Crystal	Symmetry	Case	Method	Remark	Volume [Å³ per atom]	experiment
tetragonal Rb₅NaO₂Te	P4/mmm	-	TM	-	35.3	-
tetragonal CaScSb	P4/nmm	-	optB88-vdW	-	26.9	-
cubic Mn₃Al	Fm-3m	-	SevenNet-l3i5 (machine-learned potential)	not the ground state	11.6	-
anosovite-type tantalum(V) nitride	-	-	r2SCAN	-	12.8	volume 12.82 Å³/atom (diffraction)
orthorhombic magnesium orthovanadate (Mg₃V₂O₈)	Cmce	uniaxial [001] strain of +3.6%	PET-MAD-S 1.6 (machine-learned potential)	-	11.2	-
tetragonal Fe₂CuAl₃	P4/mmm	-	r2SCAN	-	11.9	-
tetragonal K₂AlTlTe₄	I-42m	-	HSE06	-	34.6	-
PS2	C2/m	-	HSE06+D3(BJ)	-	18.9	-
YPdZn4	R3m	-	PBEsol	-	16.2	-
defect chalcopyrite mercury thiogallate	-	-	PET-MAD-S 1.6 (machine-learned potential)	-	22.9	volume 22.21 Å³/atom (diffraction)
B1 calcium selenide	-	uniaxial [111] strain of +1.5%	LDA	-	24.6	-
CaCo2Si2N	I4/mmm	-	MS-PBEl	-	13.7	-